First-principles data

Formula	Symmetry	System	Method	Remark	Result	experiment
ZnMg3Se4	Cmmm	-	SevenNet-0 (machine-learned potential)	without LO-TO splitting	maximum zone-center phonon frequency (no LO-TO splitting) 292 cm^-1	-
AlInSeTe	P3m1	-	DFT (LDA)	-	electron band mass 0.11 m_e	-
magnesium orthosilicate (Mg2SiO4)	P-3m1	biaxially strained by +3% in the (10-10) plane, cell otherwise fixed	HSE06+D3(BJ)	-	calculated E_gap 6.10 eV	unstrained Mg2SiO4 (forsterite, Pnma): optical gap = 7.5 eV (single crystal, onset of absorption, possibly excitonic, band gap may be higher, optical transmission)
ZrHfSr2O6	P4/mmm	-	AM05	doubtful	harmonic mean of the directional hole effective masses 1.234 m_e	-
BaHgS2	R-3m	-	SevenNet-l3i5 (machine-learned potential)	without LO-TO splitting	maximum zone-center phonon frequency (no LO-TO splitting) 337 cm^-1	-
gadolinium aluminate (GdAlO3)	R-3c	uniaxial [1-100] strain of +1%	rigid-ion Morse (force field)	doubtful: the cells may differ in a second way, such as a distortion that only some of them made, so their differences needn't come from the stated change	E_strain -2.376 meV atom⁻¹; uniaxial stress (tension positive) 1.346 GPa	-
K2Hg2BiSb	P-6m2	-	PBE+D3	doubtful: it relaxed to a cell whose proportions differ from the given one's by over 8%	volume per atom 33.7 Å^3/atom	-
Hf3Si3N8	R-3m	-	DFT-PBE	-	enthalpy of formation -1.02 eV per atom	-
SnPb2SiGe4	Amm2	+1.5% biaxial strain in the (010) plane	DFT-PBE	-	volume per atom 30.0 Å^3/atom	-
Si3Ge2Sn	P3m1	+3.6% biaxial strain in the (0001) plane	GFN1-xTB (tight binding)	without LO-TO splitting	maximum zone-center phonon frequency (no LO-TO splitting) 367 cm^-1	-
Y4PO4I	C2/m	-	r2SCAN+rVV10	-	electron band mass 1.69 m_e	-
SnBaN2C2S2Cl2	Pm	-1.6% isotropic strain within the (001) plane	DFT-PBEsol	-	volume per atom 21.2 Å^3/atom	-
beta-tin(IV) nitride	P63/m	-	PET-MAD-S 1.6 (machine-learned potential)	without LO-TO splitting	maximum zone-center phonon frequency (no LO-TO splitting) 756 cm^-1	-
Ca2AsH	P4/mmm	-	PET-OMAD-S (machine-learned potential)	-	c44 21.87 GPa; VRH Poisson's ratio 0.223; polycrystalline longitudinal sound velocity 5.440 km s⁻¹; polycrystalline shear wave velocity 3.249 km s⁻¹; Debye temperature derived from elastic moduli 386.9 K	-
ZrOS	P213	+1.5% biaxial strain in the (001) plane	DFT-PBEsol	-	harmonic mean of the directional hole effective masses 0.644 m_e; E_strain 4.175 meV atom⁻¹; avg. in-plane stress (+ = tension) 3.050 GPa	-
NaPb3	P4/mmm	-2.25% biaxial strain in the (110) plane	DFT-r2SCAN	-	volume per atom 28.8 Å^3/atom	unstrained NaPb3 (Pm-3m): volume = 28.93 Å³/atom (diffraction)
WHfO2	P-6	-	PET-OMat-S (machine-learned potential)	without LO-TO splitting	maximum zone-center phonon frequency (no LO-TO splitting) 493 cm^-1	-
Pt2LaGeSi	Pmm2	-	PET-MAD-S 1.6 (machine-learned potential)	-	volume per atom 18.9 Å^3/atom	-
bismuth oxyselenide (Bi2O2Se)	I4/mmm	-	AM05	-	volume per atom 18.3 Å^3/atom	volume = 18.49 Å³/atom (diffraction)
AlGaSc2O6	Cm	at a pressure of 7.5 GPa	GLLB-SC	-	electron band mass 0.52 m_e	-
Ni2CoMn	Pmmm	-	DFT-PBEsol	-	density of electronic states g(E) within roughly 0.4 eV on either side of the Fermi level 1.280 states/eV per atom; largest on-site spin moment 2.844 μB	-
hexagonal GaYO3	P63cm	-	DFT-PBEsol	-	enthalpy of formation -2.81 eV per atom	-
gallium(II) sulfide (GaS)	-	2D slab, ΔL/L_0 = +1% along the in-plane direction orthogonal to a shortest lattice vector, other dimensions clamped	DFT-PBE	without LO-TO splitting	maximum zone-center phonon frequency (no LO-TO splitting) 354 cm^-1	-
GaSbP2	P-4m2	at a pressure of 1.5 GPa	DFT-r2SCAN	-	a-axis lattice constant 3.870 Å; unit cell dimension c 6.423 Å; ρ_calc 4.375 g/cm³; mean nearest-neighbour (NN) spacing 2.439 Å; mean distance between the antimony site and the 4 closest atoms 2.691 Å	-